When Rb4TiSe4 (P-43m) (on the lattice of Cs4TiSe4) is calculated with PBEsol, the lowest optical phonon at the zone centre (negative if imaginary) is 26.39 cm⁻¹ and the mean electronic relative permittivity is 3.665.

We ran PET-OMAD-S (machine-learned potential) on Mg2CdPAs (P3m1) and found that its volume is 20.4 Å³/atom.

When HfZrO4 (P-4m2) (at 3 GPa) is calculated with revTPSS, the volume is 11.0 Å³/atom.

When Pb2GaVO6 (P4/mmm) is calculated with PBE, the volume is 12.1 Å³/atom.

When geikielite (MgTiO3) (R-3) is calculated with HSE03, the calculated band gap is 5.01 eV. Measurements on it find a band gap of 3.7 eV (geikielite).

When PbSiO4 (F-43m) is calculated with SevenNet-0 (machine-learned potential), the volume is 25.0 Å³/atom.

When In3P2As (P3m1) (+1.5% biaxial strain in the (0001) plane, other dimensions held) is calculated with LDA, the energy relative to the unstrained cell is 5.619 meV/atom and the mean in-plane stress, positive in tension is 2.251 GPa.

We ran PBEsol on NiAs-type MoN (P63/mmc) (+1.5% uniaxial strain along [1-100]) and found that its volume is 9.8 Å³/atom. In the lab, unstrained MoN (P63mc) shows a volume of 10.01 Å³/atom (diffraction).

When Na3PAs2I2 (Fmm2) is calculated with PBE+D4 (remark: doubtful), the mean electron mass is 1.36 m_e.

When H12CuSnN2O6 (P-1) (+3% biaxial strain in the (100) plane) is calculated with r2SCAN+D3(BJ), the calculated band gap is 1.68 eV.

When RbInZr2O6 (I-42m) (pressurized to 6 GPa) is calculated with HSE06@PBE, the calculated band gap is 3.33 eV.

When WMoAl10 (P312) is calculated with PET-OMAD-S (machine-learned potential), the energy of formation is -0.19 eV/atom.

When Ca2AuScO4 (P4/mmm) is calculated with RPBE, the density of states within about 0.2 eV of the Fermi level is 0.271 states/eV per atom.

We ran PBEsol on hcp Cd and found that its lattice constant a is 2.965 Å, its lattice constant c is 5.491 Å, its density is 8.928 g/cm³ and its mean distance to the nearest neighbour is 2.965 Å. In the lab, Cd (P63/mmc) shows a = 2.979, c = 5.618 Å (HCP) and a density of 8.65 g/cm³ (hexagonal, 298 K).

We ran LAK on In3BN4 (P3m1) and found that its calculated smallest direct gap is 0.510 eV.

We ran PET-OMat-S (machine-learned potential) on HfSi3C2Ge2 (P3m1) and found that its bulk modulus is 103 GPa.